## B2BiKO6 in R-3
r2SCAN+D3(BJ) results
remark: doubtful: it includes the strain energy of another functional's geometry
E_f: -2.0 eV atom⁻¹

## Y6SbAs3Se2 in C2
vdW-DF2 results
DOS within ~0.4 eV of EF: 0.352 states/eV per atom

## WC-type molybdenum phosphide
HSE06 results
volume per atom: 14 Å3/atom
observed: volume = 14.35 Å³/atom (diffraction)

## Al6CoSi2 in P-62m
SevenNet-0 (machine-learned potential) results
remark: without LO-TO splitting
maximum zone-center phonon frequency (no LO-TO splitting): 304 1/cm